First-principles data

Q: What does DFT-PBE give for trigonal intermetallic CaMg₂Bi₂ (P3̄m1, trigonal)?
A: The a-axis length is 4.792 Å and the unit-cell parameter c is 7.721 Å.
In experiments on it, a = 4.733, c = 7.678 Å (CaAl2Si2 type, trigonal, 300 K, neutron powder diffraction).

Q: What does B3LYP give for spinel ZnMn₂O₄?
A: The a-axis length is 5.743 Å and the unit-cell parameter c is 9.434 Å.
Experiment gives ZnMn2O4 (I41/amd) a = 5.75, c = 9.17 Å (hetaerolite).

Q: What does revPBE give for orthorhombic perovskite NaMnF₃?
A: The elastic stiffness constant C33 is 80.4 GPa, the elastic stiffness constant C44 is 21.1 GPa and the elastic stiffness constant C66 is 23.2 GPa.

Q: What does DFT-r2SCAN give for cubic KCoF₃ (remark: the highest polar mode's)?
A: The TO phonon frequency at Γ is 438 cm⁻¹.

Task: estimate the HSEsol result for tetragonal CaC₂ (calcium carbide) (I4/mmm, tetragonal).
Answer: computed band gap Eg 2.43 eV

Q: What does r2SCAN0 give for C14 NbMn₂?
A: The volume per atom is 16.9 A^3/atom.

Q: What does G0W0 from r2SCAN give for hexagonal Nd₃Ga₃Ge₂O₁₀S₃ (P6̄2c, hexagonal) (on the r2SCAN structure) (remark: 4f levels left out)?
A: The computed band gap Eg is 5.32 eV.

Task: estimate the rVV10 result for bcc Mo.
Answer: polycrystalline shear modulus G 119 GPa, effective isotropic Young modulus Y 308 GPa, polycrystalline Poisson's ratio ν 0.297, elastic stiffness constant C11 448 GPa, elastic stiffness constant C12 156 GPa and elastic stiffness constant C13 156 GPa
Experimentally, it has a shear modulus of 119.64 GPa (polycrystal, 298 K), a Young's modulus of 325 GPa (bcc), a Poisson's ratio of 0.3 (bcc, 298 K), a C11 of 460 GPa (bcc) and a C12 of 176 GPa (bcc, single crystal, 298 K).

Task: estimate the B3LYP result for γ-InSe (R3m) (remark: it relaxed far from the starting structure).
Answer: computed band gap Eg 2.09 eV
Experimentally, it has a band gap of 1.29 eV (γ).

Q: What does rev-vdW-DF2 give for tetragonal SrFe₂As₂ (strontium iron arsenide) (I4/mmm, tetragonal)?
A: The a-axis length is 3.905 Å and the unit-cell parameter c is 12.040 Å.
As measured, it has a = 3.92, c = 12.36 Å (tetragonal, 298 K).

Q: What does PBE+D3 give for 1T-TiS2 (P-3m1)?
A: The a-axis length is 3.361 Å and the unit-cell parameter c is 5.526 Å.
Experimentally, it has a = 3.4 Å (powder X-ray diffraction).

Task: estimate the HSEsol result for LiOH (P4/nmm).
Answer: formation enthalpy -1.64 eV atom⁻¹
In the lab, it shows a formation enthalpy of -487.5 kJ/mol (298 K, reaction-solution calorimetry).

Task: estimate the CAM-B3LYP result for tetragonal NaInTe₂ (sodium indium telluride) (I4/mcm, tetragonal) (on the r2SCAN+rVV10 structure).
Answer: computed Eg^dir 3.96 eV

Q: What does DFT-HSE06 give for NdN (Fm-3m) (on the r2SCAN structure) (remark: 4f levels left out)?
A: The computed band gap Eg is 0.58 eV.

Task: estimate the BEEF-vdW result for HoRh (Pm-3m) (remark: 4f moments left out).
Answer: magnetic moment 0.00 μB/atom

Q: What does DFT (LDA) give for rhombohedral NdAlO₃ (neodymium aluminum oxide) (R3̄c, rhombohedral)?
A: The formation enthalpy is -3.66 eV atom⁻¹.
Experimentally, it has a formation enthalpy of -1794.1 kJ/mol (perovskite, 298 K).